DFT results

Calculations on monazite-type BiPO4 with HSE yield a Heyd–Scuseria–Ernzerhof (HSE06) bulk modulus B of 94 GPa, a HSE06 shear modulus G of 45 GPa and an elastic modulus E at the HSE06 level of 116 GPa. Experiment gives it a bulk modulus of 101 GPa (monazite-type monoclinic (phase II), 300 K, high-pressure powder XRD).
Calculations on YSeF in P4/nmm with HSE yield a Heyd–Scuseria–Ernzerhof (HSE06) bulk modulus B of 98 GPa, a HSE06 shear modulus G of 51 GPa and an elastic modulus E at the HSE06 level of 129 GPa.